At the r²SCAN level, trigonal SrCaMg2Si2 in P-3m1 shows a volume per atom of 24.5 Å^3/atom. At the r²SCAN level, tetragonal Mg2Ni5GeB2 in P4/mbm shows a volume per atom of 10.9 Å^3/atom. At the r²SCAN level, tetragonal TaNi6Zn in P4/mmm shows a volume per atom of 11.5 Å^3/atom. According to r²SCAN, orthorhombic SrCaNi2In4 in Amm2 has a volume per atom of 22.3 Å^3/atom. According to r²SCAN, Ba2PdAu4Sn3 in P-4m2 has a volume per atom of 25.4 Å^3/atom. At the r2SCAN+rVV10 level, hexagonal K6InTe4Cl in P6_3mc shows a volume per atom of 36.5 Å^3/atom. As measured, K6InTe4Cl (P63mc) has a volume of 36.84 Å³/atom (298 K, diffraction). At the r²SCAN level, hexagonal Y3Zr in P-6m2 shows a volume per atom of 30.6 Å^3/atom. At the r²SCAN level, orthorhombic La4Cu5As8 in Amm2 shows a volume per atom of 20.1 Å^3/atom. According to r²SCAN, tetragonal ScCu2Zn4 in I4/mmm has a volume per atom of 14.2 Å^3/atom. According to r²SCAN, cubic CaMg3 in Fm-3m has a volume per atom of 26.0 Å^3/atom. At the r²SCAN level, TiVMoZn in P4mm shows a volume per atom of 14.8 Å^3/atom. At the r²SCAN level, tetragonal ZrIrPtIn in I-4m2 shows a volume per atom of 17.3 Å^3/atom. At the r2SCAN+rVV10 level, orthorhombic CsGdHgTe3 in Cmcm shows a volume per atom of 37.0 Å^3/atom. At the r²SCAN level, tetragonal TlBa2O3Br in P4/nmm shows a volume per atom of 21.2 Å^3/atom. At the r2SCAN+rVV10 level, monoclinic Na3TlTh2Te6 in C2/m shows a volume per atom of 34.0 Å^3/atom. According to r²SCAN, monoclinic Zr2NiGe2 in C2/m has a volume per atom of 16.9 Å^3/atom. According to r2SCAN+rVV10, Bi2Sb2S3 in R-3m has a volume per atom of 27.7 Å^3/atom. According to r²SCAN, tetragonal VPd2Pt in P4/mmm has a volume per atom of 14.7 Å^3/atom. At the r²SCAN level, MnCu6Sn in Amm2 shows a volume per atom of 13.2 Å^3/atom. At the r2SCAN+rVV10 level, monoclinic CrAmO6 in C2 shows a volume per atom of 13.6 Å^3/atom. At the r²SCAN level, tetragonal ordered Zr0.8Ti0.2N in I4/m shows a volume per atom of 11.6 Å^3/atom. According to r2SCAN+rVV10, tetragonal CuZnTe2 in I-42d has a volume per atom of 26.2 Å^3/atom. At the r2SCAN+rVV10 level, triclinic C17H12ClNO in P-1 shows a volume per atom of 10.1 Å^3/atom. According to r²SCAN, Na3Mg(CO3)(PO4) in P21/m has a volume per atom of 11.5 Å^3/atom. In experiments on it, the volume is 11.58 Å³/atom (300 K, diffraction).